We ran r2SCAN on InAlS3 (P61) and found that its calculated minimum vertical gap between the valence and conduction bands is 3.02 eV. When C12H8N2O4S (C2/c) is calculated with HSE06, the calculated minimum vertical gap between the valence and conduction bands is 2.62 eV and the bandgap calculated with spin–orbit coupling (SOC) is 2.62 eV. We ran GW (G0W0@r²SCAN) on GaAlAsP (R3m) and found that its calculated minimum vertical gap between the valence and conduction bands is 2.35 eV, its Z factor at the valence band edge is 0.78, its quasiparticle residue at the bottom of the conduction band is 0.79, its bandgap calculated with spin–orbit coupling (SOC) is 2.28 eV and its calculated minimum direct band gap with spin-orbit coupling is 2.28 eV. We ran HSE06 on Cs3BAs2 (C2/c) and found that its calculated minimum vertical gap between the valence and conduction bands is 2.39 eV and its bandgap calculated with spin–orbit coupling (SOC) is 2.26 eV. When Cs3BAs2 (monoclinic) is measured, the band gap is 1.8 eV (single crystal). When Bi2NiZrO6 (P21/c) is calculated with HSE06, the calculated minimum vertical gap between the valence and conduction bands is 3.86 eV and the bandgap calculated with spin–orbit coupling (SOC) is 3.28 eV. When K3PrTb2Te6 (C2/m) is calculated with HSE06 (remark: 4f levels left out), the calculated minimum vertical gap between the valence and conduction bands is 2.51 eV, the bandgap calculated with spin–orbit coupling (SOC) is 1.58 eV and the calculated minimum direct band gap with spin-orbit coupling is 2.38 eV. When Cs2Rb3TlCl6 (C2/m) is calculated with HSE06, the calculated minimum vertical gap between the valence and conduction bands is 5.28 eV, the bandgap calculated with spin–orbit coupling (SOC) is 4.96 eV and the calculated minimum direct band gap with spin-orbit coupling is 4.99 eV. When LaTcO4Br (C2/m) is calculated with HSE06, the calculated minimum vertical gap between the valence and conduction bands is 1.79 eV. When RbSH (R3m) is calculated with HSE06, the calculated minimum vertical gap between the valence and conduction bands is 4.30 eV and the bandgap calculated with spin–orbit coupling (SOC) is 4.26 eV. We ran HSE06 on Tl5CrBr8 (Cmmm) and found that its calculated minimum vertical gap between the valence and conduction bands is 2.15 eV and its bandgap calculated with spin–orbit coupling (SOC) is 2.11 eV. When TlBa2PaO6 (C2/m) is calculated with HSE06, the calculated minimum vertical gap between the valence and conduction bands is 4.12 eV, the bandgap calculated with spin–orbit coupling (SOC) is 3.67 eV and the calculated minimum direct band gap with spin-orbit coupling is 3.94 eV. We ran HSE06 on Rb2NaLiTe2 (Ibam) and found that its calculated minimum vertical gap between the valence and conduction bands is 3.02 eV, its bandgap calculated with spin–orbit coupling (SOC) is 2.72 eV and its calculated minimum direct band gap with spin-orbit coupling is 2.75 eV. We ran HSE06 on C8H15NO6 (P1) and found that its calculated minimum vertical gap between the valence and conduction bands is 5.35 eV and its bandgap calculated with spin–orbit coupling (SOC) is 5.18 eV. When BaSO4 (P21/c) is calculated with r2SCAN, the calculated minimum vertical gap between the valence and conduction bands is 6.74 eV. When Fr2LiPS4 (Fddd) is calculated with HSE06, the calculated minimum vertical gap between the valence and conduction bands is 3.89 eV, the bandgap calculated with spin–orbit coupling (SOC) is 3.89 eV and the calculated minimum direct band gap with spin-orbit coupling is 3.89 eV. When Ag2ZnBr4 (I-42m) is calculated with HSE06, the calculated minimum vertical gap between the valence and conduction bands is 3.24 eV and the bandgap calculated with spin–orbit coupling (SOC) is 3.16 eV. When BiCuTeO6 (Pc) is calculated with HSE06, the calculated minimum vertical gap between the valence and conduction bands is 0.62 eV. When RbNaPbF6 (P312) is calculated with HSE06, the calculated minimum vertical gap between the valence and conduction bands is 5.84 eV, the bandgap calculated with spin–orbit coupling (SOC) is 5.84 eV and the calculated minimum direct band gap with spin-orbit coupling is 5.84 eV. When Cs3U2O6(AsO4) (C2/c) is calculated with r2SCAN, the calculated minimum vertical gap between the valence and conduction bands is 2.55 eV and the bandgap calculated with spin–orbit coupling (SOC) is 2.05 eV. We ran HSE06 on Y(CN2)F (P21/m) and found that its calculated minimum vertical gap between the valence and conduction bands is 4.56 eV and its bandgap calculated with spin–orbit coupling (SOC) is 4.56 eV. We ran HSE06 on La3NpO7 (P-1) and found that its calculated minimum vertical gap between the valence and conduction bands is 3.19 eV. We ran HSE06 on PbYCuSe3 (Cmcm) and found that its calculated minimum vertical gap between the valence and conduction bands is 2.16 eV, its bandgap calculated with spin–orbit coupling (SOC) is 1.66 eV and its calculated minimum direct band gap with spin-orbit coupling is 1.91 eV. We ran HSE06 on Cs3Ba(AsO4)2 (C2/m) and found that its calculated minimum vertical gap between the valence and conduction bands is 2.48 eV. We ran HSE06 on Ca2Ti2O5Se2 (C2/m) and found that its calculated minimum vertical gap between the valence and conduction bands is 1.52 eV and its bandgap calculated with spin–orbit coupling (SOC) is 0.91 eV. When Ca2MnO4 (Cmce) is calculated with r²SCAN+U, the calculated minimum vertical gap between the valence and conduction bands is 1.60 eV. We ran r2SCAN on Hf3Pt4Bi2Sb2 (I-42m) and found that its calculated minimum vertical gap between the valence and conduction bands is 1.03 eV and its bandgap calculated with spin–orbit coupling (SOC) is 0.54 eV. When Y2ZnNiO6 (R-3) is calculated with HSE06, the calculated minimum vertical gap between the valence and conduction bands is 2.95 eV and the bandgap calculated with spin–orbit coupling (SOC) is 2.56 eV. We ran HSE06 on RbPb2Br5 (I4/mcm) and found that its calculated minimum vertical gap between the valence and conduction bands is 3.96 eV, its bandgap calculated with spin–orbit coupling (SOC) is 3.22 eV and its calculated minimum direct band gap with spin-orbit coupling is 3.34 eV. Experiment gives it an optical gap of 3.42 eV (polarized optical absorption edge). We ran HSE06 on Fr2NaAmBr6 (Fm-3m) and found that its calculated minimum vertical gap between the valence and conduction bands is 2.61 eV. When CoN2F2 (P-3m1) is calculated with HSE06, the calculated minimum vertical gap between the valence and conduction bands is 5.20 eV. When LaYO3 (Ibca) is calculated with HSE06, the calculated minimum vertical gap between the valence and conduction bands is 5.23 eV and the bandgap calculated with spin–orbit coupling (SOC) is 5.21 eV. When Ti3SBr7 (P3m1) is calculated with HSE06, the calculated minimum vertical gap between the valence and conduction bands is 2.15 eV.